Computed values

Calculations on Mg2Zn2STe2Se [Pm, monoclinic] with r²SCAN yield a density ρ of 4.247 g/cm3, an average distance from each atom to its closest neighbor of 2.501 Å, a unit-cell edge length a of 5.957 Å, a lattice parameter b of 4.213 Å, a c-axis length of 8.499 Å and a conventional unit-cell parameter β of 90.10 °.
With HSE, we obtain for CsRbLi2BrCl3 [Cm, monoclinic] a density ρ of 2.885 g/cm3, an average distance from each atom to its closest neighbor of 2.667 Å, a unit-cell edge length a of 15.01 Å, a lattice parameter b of 4.205 Å, a c-axis length of 7.634 Å and a conventional unit-cell parameter β of 90.41 °.
Calculations on Hf3AgAu2Zn6 [Immm] with GGA-PBEsol yield a density ρ of 12.40 g/cm3, an average distance from each atom to its closest neighbor of 2.707 Å, a unit-cell edge length a of 4.486 Å, a lattice parameter b of 6.327 Å, a c-axis length of 13.49 Å and a mean separation ⟨d⟩ between silver and its 8 closest neighbors of 2.781 Å.
Calculations on Sn2S3Te [C2/m] with r²SCAN+D3(BJ) yield a density ρ of 4.979 g/cm3, an average distance from each atom to its closest neighbor of 2.632 Å, a unit-cell edge length a of 12.49 Å, a lattice parameter b of 7.536 Å, a c-axis length of 9.016 Å and a conventional unit-cell parameter β of 133.6 °.
Calculations on TaW3Mo3Al [R3, rhombohedral] with r²SCAN yield a density ρ of 13.63 g/cm3, an average distance from each atom to its closest neighbor of 2.574 Å, a unit-cell edge length a of 7.122 Å, a c-axis length of 8.717 Å and a mean distance between the tungsten site and the 14 closest atoms of 2.925 Å.
Calculations on La2Co8AlGa [Immm, orthorhombic] with r²SCAN yield a density ρ of 7.530 g/cm3, an average distance from each atom to its closest neighbor of 2.516 Å, a unit-cell edge length a of 5.045 Å, a lattice parameter b of 7.987 Å, a c-axis length of 9.259 Å and a mean separation ⟨d⟩ between aluminum and its 8 closest neighbors of 2.653 Å.
With r²SCAN, we obtain for Ta2WTiC2 [Pm, monoclinic] a density ρ of 12.98 g/cm3, an average distance from each atom to its closest neighbor of 2.144 Å, a unit-cell edge length a of 4.872 Å, a lattice parameter b of 3.062 Å, a c-axis length of 5.296 Å and a conventional unit-cell parameter β of 90.53 °.
Measurements on BiCrO3 (perovskite, C2/c) find a density of 8.715 g/cm³ (from unit-cell volume). With GGA-PBEsol, we obtain for bismuth chromite (BiCrO3) [R-3c, rhombohedral] (remark: not the ground state) a density ρ of 9.017 g/cm3, an average distance from each atom to its closest neighbor of 2.043 Å, a unit-cell edge length a of 5.523 Å, a c-axis length of 12.92 Å and a mean distance between the bismuth site and the 3 closest atoms of 2.331 Å.
Calculations on IrCu [Pm-3m, cubic] with r²SCAN yield a density ρ of 16.56 g/cm3, an average distance from each atom to its closest neighbor of 2.554 Å, a unit-cell edge length a of 2.949 Å and a mean distance between the copper site and the 8 closest atoms of 2.554 Å.
Calculations on BaAuSi [Pmma] with r²SCAN yield a density ρ of 7.385 g/cm3, an average distance from each atom to its closest neighbor of 2.760 Å, a unit-cell edge length a of 4.135 Å, a lattice parameter b of 4.862 Å, a c-axis length of 8.107 Å and a mean distance between the barium site and the 14 closest atoms of 3.611 Å.
With r²SCAN, we obtain for CaPtFeSi2 [I-4m2, tetragonal] a density ρ of 7.179 g/cm3, an average distance from each atom to its closest neighbor of 2.506 Å, a unit-cell edge length a of 4.011 Å, a c-axis length of 9.984 Å and a mean distance between the iron site and the 4 closest atoms of 2.356 Å.
Calculations on V2Ni [P-3m1, trigonal] with r²SCAN yield a density ρ of 7.266 g/cm3, an average distance from each atom to its closest neighbor of 2.461 Å, a unit-cell edge length a of 4.107 Å, a c-axis length of 5.025 Å and a mean distance between the nickel site and the 8 closest atoms of 2.530 Å.
With HSE, we obtain for Cu2InAlSe2S2 [P1, triclinic] a density ρ of 4.705 g/cm3, an average distance from each atom to its closest neighbor of 2.346 Å, a unit-cell edge length a of 5.587 Å, a lattice parameter b of 5.591 Å, a c-axis length of 6.794 Å and a mean separation ⟨d⟩ between sulfur and its 4 closest neighbors of 2.355 Å.
Experimentally, Sm2SbO2 (I4/mmm) has a = 3.922 Å (single crystal, 293 K, single-crystal X-ray diffraction). With GGA-PBEsol, we obtain for Sm2SbO2 [I4/mmm, tetragonal] a density ρ of 7.481 g/cm3, an average distance from each atom to its closest neighbor of 2.505 Å, a unit-cell edge length a of 3.874 Å, a c-axis length of 13.44 Å and a mean distance between the samarium site and the 4 closest atoms of 2.250 Å.
Calculations on caesium tungstate (Cs2WO4) [I-42m, tetragonal] with HSE yield a density ρ of 3.643 g/cm3, an average distance from each atom to its closest neighbor of 2.125 Å, a unit-cell edge length a of 6.915 Å, a c-axis length of 9.792 Å and a mean distance between the cesium site and the 4 closest atoms of 3.000 Å.
Calculations on Sc4Nb3Se [Cmmm, orthorhombic] with r²SCAN yield a density ρ of 5.287 g/cm3, an average distance from each atom to its closest neighbor of 2.716 Å, a unit-cell edge length a of 9.815 Å, a lattice parameter b of 11.16 Å, a c-axis length of 3.081 Å and a mean distance between the niobium site and the 6 closest atoms of 2.936 Å.